Task: estimate the HSE06 result for hexagonal ZnTe (P63mc).
Answer: computed band gap 2.28 eV
In experiments on ZnTe (P63mc), the band gap is 2.3 eV (nanostructure, micro-photoluminescence of single nanowires at room temperature).

Q: What does HISS give for Zn2Hg2Cd3S7 (R3m)?
A: The computed band gap is 1.84 eV.

Q: What does PBEsol+SOC give for RhMo2S2Se4 (P3m1)?
A: The computed band gap is 0.00 eV.

Q: What does rev-vdW-DF2 give for SnSe2 (R-3m)?
A: The computed band gap is 0.00 eV.
In the lab, SnSe2 (P-3m1) shows a band gap of 1.02 eV.

Q: What does HSE06 give for Ba2KPO (P4/mmm)?
A: The computed band gap is 1.14 eV.

Q: What does GW (G₀W₀@HSE06) give for ZnMgGeSeS3 (P1)?
A: The computed band gap is 3.83 eV.

Q: What does HSE06 give for La3CdO (Pm-3m)?
A: The computed band gap is 0.00 eV.

Q: What does HSE06 give for Ag3Pd5Ni2 (Pm)?
A: The computed band gap is 0.00 eV.

Task: estimate the HSE03 result for Sn2PbSi (P3m1).
Answer: computed band gap 0.00 eV

Task: estimate the HSE06 result for K3AgBr3I (Cm).
Answer: computed band gap 3.92 eV

Q: What does WC give for Al2NP (Pmc21) (-4.5% uniaxial strain along [010], other dimensions held)?
A: The computed band gap is 0.75 eV.

Task: estimate the r2SCAN+SOC result for GaZnHf2 (Amm2).
Answer: computed band gap 0.00 eV

Task: estimate the TASK result for MgHgZn2S4 (R3m).
Answer: computed band gap 2.14 eV

Q: What does HISS give for Ba3SrGa4Si4 (P-6m2) (-0.75% uniaxial strain along [0001])?
A: The computed band gap is 0.00 eV.

Q: What does r2SCAN give for YSeF (P4/nmm)?
A: The computed band gap is 1.47 eV.

Q: What does GW (G₀W₀@r2SCAN) give for Cs2K2Mg4SbP3 (I4mm) (on the lattice of Cs2K2Mg4SbAs3)?
A: The computed band gap is 2.10 eV.

Q: What does HSE06 give for Cd3PbSSe3 (Pmm2)?
A: The computed band gap is 1.57 eV.

Task: estimate the HLE16 result for GaLiSeS (I212121).
Answer: computed band gap 3.38 eV

Task: estimate the r2SCAN result for FeCr3Mo2 (R-3m) (-1.5% strain applied along the [11-20] axis).
Answer: computed band gap 0.00 eV

Task: estimate the HSE06 result for Ba3As2P4N8O6 (P-1) (-2.4% strain applied along the [001] axis).
Answer: computed band gap 5.40 eV

Q: What does HSE06 give for LuAsO4 (P2/c) (in the LuVO4 lattice)?
A: The computed band gap is 4.63 eV.

Task: estimate the HSE06 result for TaCrIr10 (C2/m).
Answer: computed band gap 0.00 eV

Q: What does PBEsol give for Zn6STe5 (C222)?
A: The computed band gap is 1.16 eV.

Task: estimate the HISS+SOC result for ReMo2SSe5 (Cm) (-2.4% equibiaxial strain in (001), other strain components zero).
Answer: computed band gap 0.00 eV